| compound | space group | case | measured | theory | remark | result |
|---|---|---|---|---|---|---|
| NaAgCr2F8 | Immm | - | - | r²SCAN+rVV10 | - | magnetization M 0.50 Bohr magnetons per atom |
| ordered Ta0.25Nb0.75Co2 | R3m | -0.8% [0001] uniaxial strain | - | SevenNet-l3i5 (machine-learned potential) | - | energy relative to the unstrained structure 0.578 meV/atom; tension-positive uniaxial stress -1.790 GPa |
| AgHgClBr | P3m1 | - | - | PET-OMat-S (machine-learned potential) | without LO-TO splitting | highest phonon wavenumber at q = 0 (without LO–TO splitting) 136 cm⁻¹ |
| iron selenide | P6_3/mmc | +1.5% uniaxial deformation along [1-100], cell otherwise fixed | - | PBEsol | - | average nearest-neighbor distance ⟨dNN⟩ 2.469 angstrom; minimum first-shell coordination distance d_min of Fe 2.453 angstrom; longest Fe–X distance (X = first-shell neighbor) 2.502 angstrom |
| Ba2SnGeS4 | - | sheet | - | HSE06@PBE | - | calculated minimum vertical band gap 0.832 eV |
| Co2PdNi2 | R-3m | - | - | SevenNet-l3i5 (machine-learned potential) | - | atomic volume 11.8 Å^3/atom |
| copper germanide | P-6m2 | (0001)-plane biaxial strain: +1.5% | - | PET-OMat-S (machine-learned potential) | - | atomic volume 13.6 Å^3/atom |
| aluminum tantalate | Pbcn | (100)-plane biaxial strain: -3% | - | HSE06@PBE | doubtful: the k-points may have missed a band edge, or a crossing of bands | calculated band gap 5.30 eV |
| CuAu-ordered Ga2PAs | P-4m2 | - | Ga2PAs (alloy, F-43m): band gap = 2.0 eV (300 K) | GW (G₀W₀@PBE) | - | calculated band gap 1.67 eV |
| ordered Na0.5Li2.5As | P3m1 | - | - | LDA | - | reciprocal of the direction-averaged inverse hole effective mass 0.444 mₑ; isotropic shear modulus μ (Hill approximation) 28.62 GPa; Young's modulus (Voigt–Reuss–Hill average) 68.21 GPa; C11 88.65 GPa; C12 20.23 GPa |
| CaCdF2I2 | R-3m | - | - | PET-MAD-S 1.6+D3(BJ) (machine-learned potential) | - | C11 29.55 GPa; C12 6.27 GPa; C13 5.69 GPa; C33 42.35 GPa; C44 -22.70 GPa |
| In4Se3S | P3m1 | - | - | PET-OMat-S+D3(BJ) (machine-learned potential) | - | atomic volume 28.5 Å^3/atom |
| Cd3S2Se | P3m1 | -3% biaxial strain in the (0001) plane, other dimensions held | - | GW (G₀W₀@PBE) | - | calculated band gap 1.34 eV |
| TiS2 | P-3m1 | +2.4% biaxial strain in the (0001) plane | - | PBE+D3(BJ) | - | strain perpendicular to the (0001) plane -0.948 % |
| ordered Ge0.5Sn0.5S | Pma2 | - | - | vdW-DF-cx | - | reciprocal of the direction-averaged inverse hole effective mass 0.223 mₑ |
| MgSc2GeO6 | P2_1/c | 15 GPa | - | r²SCAN+D3(BJ) | - | calculated band gap 5.25 eV |
| In3PAs2 | P3m1 | - | - | PBE | - | formation energy per atom -0.23 eV atom⁻¹ |
| TaNbP2 | Imm2 | - | - | PBE | - | bulk modulus B0 197 GPa |
| PtPd3Ge2Si2 | Amm2 | - | - | PBE | - | formation energy per atom -0.44 eV atom⁻¹ |
| Co2Ag | I4/mcm | with the lattice vectors of Co2Cu | - | PBE | - | magnetization M 1.05 Bohr magnetons per atom |
| CdSn2O3 | C2/m | -1.2% uniaxial strain along [010] | - | r²SCAN+D3(BJ)-ATM | - | atomic volume 17.4 Å^3/atom |
| MgCd2GeO4 | Amm2 | - | - | PBE | doubtful | lattice parameter c 9.326 angstrom |
| Ca3AsPO8 | R3m | +3% [11-20] uniaxial strain | - | HSE06@PBE | - | calculated minimum vertical band gap 6.328 eV |
| ScGaP2O8 | P-4 | -1% biaxial strain in the (001) plane | - | PBEsol | - | energy relative to the unstrained structure 0.250 meV/atom; half-trace of the in-plane stress tensor (compression negative) -0.241 GPa |